## rhombohedral ZrVO$_3$(PO$_4$) (space group R3m, No. 160)
r²SCAN+U results
volume: 18.1 Å³/atom

## monoclinic ReSCl (space group C2/m, No. 12)
PBE results
volume: 31.0 Å³/atom

## LaBO3 (space group P212121)
PBE results
volume: 11.9 Å³/atom
lab value: LaBO3 (Pnma): volume = 12.39 Å³/atom (296 K, diffraction)

## trigonal CoPtS$_2$Br$_2$ (space group P$\bar{3}$m1, No. 164)
r²SCAN+rVV10 results
volume: 21.5 Å³/atom

## monoclinic Mo$_8$P$_5$ (space group Pm, No. 6)
PBE results
volume: 14.4 Å³/atom
lab value: volume = 14.29 Å³/atom (diffraction)

## Ag2Hg3S4 (space group P-1)
r²SCAN+rVV10 results
volume: 22.6 Å³/atom

## rhombohedral TiVO$_2$ (space group R$\bar{3}$m, No. 166)
r2SCAN results
volume: 9.9 Å³/atom

## monoclinic CuMnMoO$_5$ (space group C2/c, No. 15)
r²SCAN+U results
volume: 13.1 Å³/atom

## orthorhombic CaTe$_2$ (space group Pnnm, No. 58)
PBE results
volume: 37.7 Å³/atom

## BaMgTe2 (space group Pnma)
r²SCAN+rVV10 results
volume: 36.3 Å³/atom

## tetragonal LiAg$_2$VS$_4$ (space group P$\bar{4}$2m, No. 111)
r2SCAN results
volume: 26.3 Å³/atom

## CsLi2I3 (space group P-4m2)
r2SCAN results
volume: 38.2 Å³/atom

## tetragonal SmPaO$_4$ (space group I4$_1$/amd, No. 141)
r2SCAN results
volume: 13.3 Å³/atom

## monoclinic TlSr$_2$VO$_6$ (space group P2$_1$/c, No. 14)
r2SCAN results
volume: 13.1 Å³/atom

## thortveitite (Sc$_2$Si$_2$O$_7$) (space group C2/m, No. 12)
PBE results
volume: 11.8 Å³/atom
lab value: volume = 11.47 Å³/atom (diffraction)

## orthorhombic MgCoMnF$_6$ (space group Pnc2, No. 30)
r²SCAN+U results
volume: 11.7 Å³/atom

## trigonal Ba$_3$SiO$_4$Te (space group P3m1, No. 156)
PBE results
volume: 24.3 Å³/atom

## tetragonal LiBeP (space group P4/nmm, No. 129)
r2SCAN results
volume: 13.0 Å³/atom
lab value: volume = 13.15 Å³/atom (diffraction)

## tetragonal Ta$_5$Ni$_2$C$_3$ (space group I4/mmm, No. 139)
r2SCAN results
volume: 12.5 Å³/atom

## monoclinic Li$_2$BaSi$_6$O$_{14}$ (space group P2, No. 3)
r2SCAN results
volume: 13.7 Å³/atom

## Cs2TiTe3O12 (space group R-3m)
r2SCAN results
volume: 14.7 Å³/atom

## CsCuF3 (space group C2/c)
HSE06 results
volume: 19.4 Å³/atom

## tetragonal CuPN$_2$ (space group P$\bar{4}$m2, No. 115)
r2SCAN results
volume: 9.6 Å³/atom

## rhombohedral Ac$_2$NiReO$_6$ (space group R$\bar{3}$, No. 148)
r²SCAN+U+rVV10 results
volume: 12.9 Å³/atom